compound	space group	case	functional	remark	result	measured
NbMnPd2	P4/mmm	V substituting for Nb, 1 in 8	PET-OMat-S (machine-learned potential)	-	substitution energy E_sub 0.19 eV	-
PdTeI	P42/mmc	-	SevenNet-0 (machine-learned potential)	-	mean atomic volume 32.1 A^3/atom	-
orthorhombic MgZn₂O₃	Pmn2₁, no. 31	neutral magnesium antisite on the zinc site (MgZn) (site 2 of 2), periodic cell with 48 atoms	DFT-r2SCAN	-	calculated largest energy gap near the Fermi level 1.834 eV; calculated gap between the highest occupied and lowest unoccupied levels 1.834 eV	MgZn2O3 (alloy, P63mc): band gap 3.99 eV (film, optical transmission)
cubic Rb₂LiAlH₆ (110)	Fm3̄m, no. 225	d_slab = 11.3 Å	DFT-PBEsol	-	electron affinity (EA) 2.19 eV	-
Mg2LaZn4	I4/mmm	-	r2SCAN+SOC	doubtful	density of states within about 0.2 eV of the Fermi energy 0.374 states/eV per atom	-
tetragonal Ca₃LaPd₄	P4/mmm, no. 123	substitutional strontium on the lanthanum site (SrLa), site fraction 1/4	DFT-HSE06	-	substitution energy E_sub 0.61 eV	-
orthorhombic ordered Cs₀.₅Na₂.₅As	Immm, no. 71	-	DFT-PBEsol	-	mean atomic volume 32.5 A^3/atom	-
Cd3Zn2S3Te2	Cm	-	AM05	doubtful	hole effective mass (harmonic mean over directions) 0.249 m_e	-
Ca3Mg4	I4/mmm	(110) surface, 7.9 Å film	DFT-PBEsol	-	calculated band-gap energy 0.00 eV	-
tetragonal ScZr₅Ru₄ (110)	P4/mmm, no. 123	d_slab = 9.2 Å	DFT-PBEsol	-	density of states within about 0.2 eV of the Fermi energy 0.913 states/eV per atom	-
Ca2Au3Zn4Sn	C222	Ni substituting for Au (8-fold site), 1 in 9	PET-OMat-S (machine-learned potential)	-	substitution energy E_sub 0.64 eV	-
cubic Ni₂As (111)	Fm3̄m, no. 225	d_slab = 9.3 Å	BLYP	-	density of states within about 0.2 eV of the Fermi energy 0.790 states/eV per atom	-
monoclinic Na₄MgGe₂Se₆	C2, no. 5	substitutional lithium on the sodium site (LiNa) (site 4 of 4), site fraction 1/8	DFT-PBEsol	-	substitution energy E_sub 0.04 eV	-
monoclinic BaCaNi (010)	P2₁/m, no. 11	d_slab = 4.2 Å	DFT-r2SCAN	-	E_vac − E_F 2.53 eV	-
tetragonal FrInO₂	I4̄2d, no. 122	-	r2SCAN+rVV10	-	enthalpy of formation -1.69 eV atom⁻¹	-
orthorhombic Fe₃Ga₂Si₄	Cmcm, no. 63	-	DFT-HSE06	doubtful: it includes the strain energy of another functional's geometry	enthalpy of formation 0.10 eV atom⁻¹	-
tetragonal CrPd₈ (100)	I4/mmm, no. 139	d_slab = 8.2 Å	HSE03	not the ground state; doubtful	E_vac − E_F 4.56 eV	-
orthorhombic NbFeP (010)	Pnma, no. 62	d_slab = 3.6 Å	PET-OMat-S (machine-learned potential)	-	E_surf 2.37 J m-2	-
cubic ZnTe	F4̄3m, no. 216	substitutional hafnium on the zinc site (HfZn), Hf doping level: 25%	r2SCAN+D3(BJ)	-	total spin moment m_s of the cell 1.906 μB; largest atomic spin magnetic moment 0.966 μB	-
Mg5ZrTa3	Imm2	-	DFT-r2SCAN	-	bulk elastic modulus 75 GPa	-
Mg4IrCu2	R-3m	(0001) surface, 7.0 Å film	DFT (LDA)	-	E_vac − E_F 3.46 eV	-
tetragonal BaCaZn (110)	P4/nmm, no. 129	d_slab = 8.1 Å	PET-OMat-S (machine-learned potential)	-	E_surf 0.34 J m-2	-
rhombohedral Bi₂Se₂Te	R3m, no. 160	atomically thin sheet, 3-layer-thick film	r2SCAN+D3(BJ)	-	cleavage energy 0.36 J m-2	-
monoclinic Ti₂CoIrRh₂	P2/c, no. 13	-	MACE-MPA-0 (machine-learned potential)	-	enthalpy of formation -0.59 eV atom⁻¹	-
NiRhF6	R-3	(10-10) surface, 4.3 Å film	r2SCAN+rVV10	-	electron affinity (EA) 7.74 eV	-
ZrPt2S6	C2/m	sheet, 1 layer	SevenNet-l3i5+D3(BJ) (machine-learned potential)	-	cleavage energy 0.55 J m-2	-
α-SnS	-	substitutional cobalt on the tin site (CoSn), site fraction 1/16	DFT-HSE06	-	lattice parameter along the a axis 11.38 angstrom; unit-cell edge length b 3.940 angstrom; c-axis lattice parameter 4.526 angstrom; average of the 3 shortest interatomic distances from the doping site 2.279 angstrom; change in average atomic volume 0.062 %	-
WC-type ZrSe (112̄0)	-	d_slab = 15.9 Å	DFT-PBEsol	-	E_vac − E_F 3.45 eV	-
paramontroseite VO₂ (100)	Pnma, no. 62	d_slab = 9.3 Å	DFT-PBEsol	-	E_vac − E_F 5.64 eV	VO2 (P21/c): work function 4.81 eV
orthorhombic NaHCN₂	Pbcm, no. 57	neutral interstitial oxygen (Oᵢ), 40-atom supercell, referenced to the pure elements	BLYP	doubtful: it includes the strain energy of another functional's geometry	energy of formation 0.54 eV	-
rhombohedral Sc₆MoO₁₂	R3̄, no. 148	substitutional tin on the scandium site (SnSc), site fraction 1/18	r2SCAN+rVV10	doubtful: it includes the strain energy of another functional's geometry	substitution energy E_sub 5.65 eV	-
cubic IrAsTe (001)	P2₁3, no. 198	d_slab = 12.3 Å	BLYP	doubtful: it includes the strain energy of another functional's geometry	E_surf 0.81 J m-2	-